Calculated properties

* monoclinic NiP2: HSE06 (remark: doubtful) theoretical band gap 1.5 eV [experiment: optical gap = 0.73 eV (298 K)]
* Hg2STe (space group P6_3mc): Stillinger-Weber (force field) (remark: without LO-TO splitting) top zone-centre optical mode 329 1/cm
* η2-AlCu, +3% strain applied along the [001] axis: MACE-MPA-0 (machine-learned potential) average volume per atom 14 Å³ per atom [experiment: unstrained AlCu (C2/m): volume = 14.03 Å³/atom (diffraction)]
* BaCaTi2O6 (space group Imm2): PBEsol average volume per atom 12 Å³ per atom
* Cd2SSe (space group Pmn2_1), +2.4% [100]/[010] shear strain: LDA elastic strain energy 0.736 meV/atom, τ_shear 0.388 GPa
* Al2PSb (space group P3m1): RPBE average volume per atom 26 Å³ per atom
* MgPbSSe (space group P3m1): HSE03 theoretical band gap 1.5 eV
* Bi4Sb2Te9 (space group C2/m), +3% biaxial strain in the (001) plane: PBE+D3(BJ) longest Bi bond length in the first coordination shell 3.269 angstrom, out-of-plane strain ε_⊥ for the (001) orientation -3.344 %